PBEsol gives orthorhombic MgTiB$_{4}$ (No. 47) an atomic volume of 8.8 Å3/atom.

LDA predicts that tetragonal ordered Zr$_{0.5}$Ti$_{0.5}$Se$_{2}$ (No. 115) has an atomic volume of 21.5 Å3/atom. Experiment gives Zr0.5Ti0.5Se2 (P2/m) a volume of 23.13 Å³/atom (diffraction).